Calculated properties

MACE-MPA-0 (machine-learned potential) run on HfTi3N4 (P4/mmm), ε_biax = -1.5% in the (100) plane finished: mean atomic volume = 10.0 Å³ per atom
DFT (PBE) run on InBi (F-43m) finished: mean atomic volume = 40.3 Å³ per atom [measured: InBi (P4/nmm): volume 29.88 Å³/atom (diffraction)]
DFT (PBE) run on SnGeO4 (I-4m2), +1.2% uniaxial strain along [001] finished: a = 3.905 Å, c-axis lattice parameter = 9.935 Å, density ρ = 5.598 g/cc, nearest-neighbor distance averaged over all atoms = 1.949 Å, shortest Ge–neighbor distance in the first coordination shell = 1.894 Å, longest Ge–X distance (X = first-shell neighbor) = 1.987 Å
MACE-MPA-0 (machine-learned potential) run on Ta2Nb4C3 (Cm) finished: mean atomic volume = 14.0 Å³ per atom